{"formula": "BiAlO3", "sg": "P3m1, trigonal", "xc": "r²SCANh", "calculated Eg (direct) [eV]": 2.840}
{"formula": "monoclinic Nb6C5", "xc": "r2SCAN meta-GGA", "density of states within about 0.4 eV of the Fermi energy [states/eV per atom]": 0.326}
{"formula": "ordered MoS0.5Se1.5", "case": "2D form, uniaxial Δa/a0 = -3%, with a the shortest lattice vector", "xc": "DFT (PBE)", "calculated band-gap energy [eV]": 1.5}
{"formula": "MoHfC2", "sg": "P-3m1, trigonal", "xc": "DFT (PBEsol)", "mean atomic volume [Å³/atom]": 12}
{"formula": "BiTaO4", "sg": "Cmmm, orthorhombic", "xc": "r2SCAN meta-GGA", "mean atomic volume [Å³/atom]": 14, "measured": "BiTaO4 (Pnna): volume = 13.72 Å³/atom (diffraction)"}
{"formula": "stannite Cu2MnSnS4", "xc": "DFT (PBEsol)", "E_form [eV atom⁻¹]": -0.4}
{"formula": "In3GaSe2S2", "sg": "P3m1", "case": "-2.4% biaxial strain in the (0001) plane", "xc": "PET-OMat-S+D3(BJ) (machine-learned potential)", "mean atomic volume [Å³/atom]": 26}
{"formula": "PtNi3Ge2Si2", "sg": "Pm", "case": "-1% uniaxial strain along [010]", "xc": "DFT (PBEsol)", "mean atomic volume [Å³/atom]": 13}